Calculated properties

monoclinic ordered SnS0.25Se0.25Te0.5 [P2/m], -1.5% biaxial strain in the (001) plane by PBE => volume 29 Å³ per atom
willemite-II Si3N4 [I-43d], -2.4% biaxial strain in the (111) plane by PBEsol => volume 9 Å³ per atom [measured: unstrained Si3N4 (P63/m): volume = 10.39 Å³/atom (150 K, diffraction)]
hexagonal Co6MoTi [P-6m2] by optB86b-vdW => volume 11 Å³ per atom
tetragonal ordered Ta0.5Nb0.5Al3 [P4/mmm], -1% biaxial strain in the (001) plane by PBEsol => volume 15 Å³ per atom
tetragonal ordered W0.5Mo0.5Se3 [P4/mmm] by PBE => volume 30 Å³ per atom
SrPb2TeO6 [Fm-3m] by PBE => volume 16 Å³ per atom
CsK3Hg4Sb4 [P2/m], +4.5% uniaxial strain along [100] by PET-OMat-S (machine-learned potential) => volume 39 Å³ per atom
Sr2Hg4TlIn [R-3m] by MACE-MPA-0 (machine-learned potential) => volume 29 Å³ per atom
hexagonal close-packed Ti by MEAM (force field) => volume 18 Å³ per atom [measured: volume = 17.66 Å³/atom (diffraction)]
rock salt PbSe, at 2 GPa by r2SCAN => volume 28 Å³ per atom [measured: PbSe (Fm-3m) at ambient pressure: volume = 28.71 Å³/atom (diffraction)]
monoclinic Zr2Cd2P3Cl3 [C2/m] by PBE+D3(BJ) => volume 22 Å³ per atom
monoclinic ordered CdS0.6Se0.4 [Cm] by PET-OMat-S (machine-learned potential) => volume 28 Å³ per atom
NaVO2 [C2/m], +1% biaxial strain in the (001) plane by SevenNet-0 (machine-learned potential) => volume 11 Å³ per atom
orthorhombic Nb2TaN3 [Immm] by MACE-MPA-0 (machine-learned potential) => volume 11 Å³ per atom
monoclinic Bi2Co3P2 [C2/m] by WC => volume 17 Å³ per atom
cubic Ru2Th [Fd-3m] by r2SCAN => volume 19 Å³ per atom [measured: volume = 18.67 Å³/atom (diffraction)]
orthorhombic NiPdCoFe [Pmmm] by PET-OMat-S (machine-learned potential) => volume 12 Å³ per atom
orthorhombic TiScN2 [Pmmn], -1% uniaxial strain along [010] by PBE => volume 10 Å³ per atom
NaSnIBr2 [P4/mmm] by PBE => volume 42 Å³ per atom
monoclinic CoGeTe2 [C2/m] by LDA => volume 20 Å³ per atom
NaLaTi2O6 [I-42m], -1.2% biaxial strain in the (001) plane by PBEsol => volume 11 Å³ per atom
trigonal Al3N2As [P3m1] by MACE-MPA-0 (machine-learned potential) => volume 14 Å³ per atom
monoclinic NiMg3Ba4F16 [Cm] by PBE+U => volume 15 Å³ per atom
tetragonal In3As2Sb [I-4m2] by PW91 => volume 31 Å³ per atom
orthorhombic CrW2O9 [Cmmm] by PET-OMat-S (machine-learned potential) => volume 14 Å³ per atom
Sn4Se3S [Pm-3m] by PBEsol => volume 26 Å³ per atom
enargite Cu3AsS4, -1.5% biaxial strain in the (001) plane by PBEsol => volume 17 Å³ per atom [measured: unstrained Cu3AsS4 (Pmn21): volume = 18.37 Å³/atom (diffraction)]
tetragonal CaCs2H2Cl2 [P4/mmm] by LDA => volume 28 Å³ per atom
monoclinic AlSc2N3 [C2/c], +0.5% biaxial strain in the (100) plane by PBEsol => volume 10 Å³ per atom
monoclinic AlIn2PSb2 [Cm] by SevenNet-0 (machine-learned potential) => volume 31 Å³ per atom
HfZr2TiS8 [I-42m] by SevenNet-0+D3(BJ) (machine-learned potential) => volume 20 Å³ per atom
In4Al4P4Sb3As [R3m], -1% biaxial strain in the (0001) plane by PET-MAD-S 1.6 (machine-learned potential) => volume 26 Å³ per atom